DFT results

1. CrP (space group P63/mmc): PET-OMat-S (machine-learned potential) ΔH_f -0.51 eV per atom; vs measured: CrP (Pnma): formation enthalpy -124.2 kJ/mol (298.15 K, chemical vapour transport equilibria)
2. cubic ordered Hf0.5Ti0.5O2 (space group F-43m, No. 216): DFT-r2SCAN calculated lowest direct bandgap 4.480 eV
3. trigonal ordered Mg0.5Zn0.5O (space group P3m1, No. 156): DFT-PBE ΔE (vs. Pmc21 phase) 2.30 meV atom⁻¹
4. orthorhombic As6Ga5In (space group Pmm2, No. 25): DFT-PBEsol average volume per atom 23.5 Å³ per atom
5. cubic strontium titanate, -4.5% (111) biaxial strain: DFT-HSE06 calculated E_g 3.23 eV; vs measured: unstrained SrTiO3 (Pm-3m): band gap 3.2 eV (powder, photoelectrochemical photocurrent spectrum)
6. monoclinic As2Mg2NiO8 (space group P21/c, No. 14): PBE+U a 5.369 angstrom, b-axis lattice constant 8.408 angstrom, lattice constant c 9.099 angstrom, angle β between the conventional lattice vectors a and c 120.2 °
7. rhombohedral C2SbV (space group R3m, No. 160): r2SCAN+rVV10 (remark: doubtful: the gap is so narrow that the bands may be inverted) hole effective mass (harmonic mean over directions) 0.580 m_0
8. hexagonal MoSeTe (space group P-6m2, No. 187): HSE06@PBE calculated E_g 1.07 eV
9. tetragonal ordered Ti0.75Zr0.25O2 (space group P-4m2, No. 115): DFT-r2SCAN CBM effective mass 0.91 m_0
10. V2TaNbO8 (space group Pm), spins alternating (010) planes: DFT (LDA) (remark: doubtful) ΔE with respect to the FM-initialized state 114.4 meV per V atom
11. monoclinic ordered Sn0.75Ge0.25O2 (space group P2, No. 3), [010] axis strained uniaxially by +1%: MACE-MPA-0 (machine-learned potential) total energy per atom referenced to zero strain 0.702 meV atom⁻¹, uniaxial normal stress (compression negative) 1.940 GPa
12. cubic hafnium(IV) nitride (space group I-43d, No. 220): DFT-PBEsol average volume per atom 15.2 Å³ per atom
13. trigonal MgO6SnZn4 (space group P3m1, No. 156): PBEsol+D3(BJ) calculated E_g 0.15 eV
14. RbWO3 (space group Pm-3m): r2SCAN+D3(BJ) N(E) within ~0.2 eV of E_F 0.206 states/eV per atom
15. TaTiSi2 (space group Cmmm): DFT-PBE average volume per atom 15.4 Å³ per atom
16. orthorhombic ordered Sn0.4Ge0.3Si0.3 (space group Imm2, No. 44), [001] axis strained uniaxially by -1.5%: DFT-PBE total energy per atom referenced to zero strain 1.291 meV atom⁻¹, uniaxial normal stress (compression negative) -0.969 GPa
17. orthorhombic O5SnW (space group Pmc21, No. 26): r2SCAN+rVV10 calculated lowest direct bandgap 1.834 eV
18. LiIn (space group R-3m): rSCAN (remark: doubtful: it includes the strain energy of another functional's geometry) ΔE (vs. Fd-3m phase) 134.9 meV atom⁻¹
19. tetragonal O6PbSrZr2 (space group P4/mmm, No. 123): DFT-r2SCAN ΔH_f -3.10 eV per atom
20. rhombohedral CSn3 (space group R3m, No. 160): optB86b-vdW total DOS at the Fermi energy 0.411 states/eV per atom, Fermi-surface average of v_F 9.224 10⁵ m/s
21. monoclinic Cu7Zn (space group P2/m, No. 10), -3% [100] uniaxial strain, lateral dimensions fixed: DFT-PBEsol (remark: doubtful) total energy per atom referenced to zero strain 8.960 meV atom⁻¹
22. TaWMo2P4 (space group Cm), -2% biaxial strain in the (100) plane: SevenNet-0 (machine-learned potential) total energy per atom referenced to zero strain 13.42 meV atom⁻¹, average in-plane stress (tensile positive) -7.239 GPa
23. orthorhombic MoNTi (space group Cmmm, No. 65): DFT-PBEsol N(E) within ~0.2 eV of E_F 0.774 states/eV per atom
24. cubic calcium fluoride (space group Fm-3m, No. 225): DFT-PBE calculated lowest direct bandgap 7.368 eV; vs measured: smallest direct gap 12.1 eV (far-UV reflectance)